Simulation summary

Compound, Space group, experiment, Functional, Average volume per atom [A^3/atom]
TiRhSi, Pnma, -, r2SCAN, 14.3
CdIn2Se4, P-42m, -, r2SCAN, 29.3
NaCoF4, Fdd2, -, r2SCAN+U, 12.2
Bi2GeO5, Cmc21, volume 14.46 Å³/atom (diffraction), HSE06, 14.9
ThRu3Si2, P6/mmm, -, r2SCAN, 16.4
KMnCl3, Pnma, -, r2SCAN+U+rVV10, 23.9
SeBrCl3, I-43m, -, r2SCAN+D4, 29.8
Rb2Mn5O10, C2/m, -, r2SCAN, 11.7
Zr3Nb11C4, P4mm, -, r2SCAN, 15.8
Cd2SiO4, I-42d, -, PBE, 14.3
YC, Fm-3m, -, r2SCAN, 16.5
NaVSi2O6, C2/c, volume 10.70 Å³/atom (diffraction), r2SCAN+rVV10, 10.6
SrNi4ZnSi3, Cmcm, -, r2SCAN, 14.6
K3LiGeO4, C2, -, r2SCAN, 16.6
BaMnON, P31, -, r2SCAN+rVV10, 16.9
La3AlO6, Cmc21, -, r2SCANh, 15.5
YNi4Si, Cmmm, -, r2SCAN, 13.3
NpTc2, I41/amd, -, r2SCAN, 18.1
YbPtIn2, Cmcm, -, PBE, 22.9
Li2Zn3O4, P-4m2, -, r2SCAN, 10.5
CsLiMg2Bi2, C2/m, -, HSEsol, 33.2
Li2HfN2, P42/nmc, -, r2SCAN, 11.4
LaPt2Be, Cmcm, -, r2SCAN, 18.4
TaICl3, Immm, -, r2SCAN+rVV10, 28.0